Simulation summary

[rigid-ion Morse (force field)] titanite-type CaGe2O5 (C2/c), +1% biaxial strain in the (001) plane: volume = 12 Å³/atom; vs experimental value: unstrained CaGe2O5 (P1): volume = 11.28 Å³/atom (diffraction)
[PET-OMat-S (machine-learned potential)] In3PdSr2 (Cm): lowest optical phonon at the zone centre (negative if imaginary) = 57.96 cm⁻¹
[HSE06 hybrid DFT] Cs2CdSnBr6 (Fm-3m): density = 4.343 g/cm³, mean distance to the nearest neighbour = 3.051 Å, lattice constant a = 11.43 Å, mean distance from the Br site to its 2 nearest neighbours = 2.857 Å
[HSE06 hybrid DFT] WSrCd2O6 (C2/m) (remark: without LO-TO splitting): top optical phonon = 825 cm-1
[r2SCAN meta-GGA] LaCu2Au (P4/mmm): density = 9.486 g/cm³, mean distance to the nearest neighbour = 3.049 Å, lattice constant a = 4.312 Å, lattice constant c = 4.359 Å, mean distance from the Cu site to its 12 nearest neighbours = 3.060 Å
[DFT (PBEsol)] In2Ga2NSb3 (P3m1): bulk modulus = 55 GPa
[DFT (PBEsol)] PbThCs2SeS3 (Pm) (remark: without LO-TO splitting): top optical phonon = 271 cm-1
[r2SCAN meta-GGA] AuV8 (I4/mmm), +1% biaxial strain in the (001) plane: strain normal to the (001) plane = -1.034 %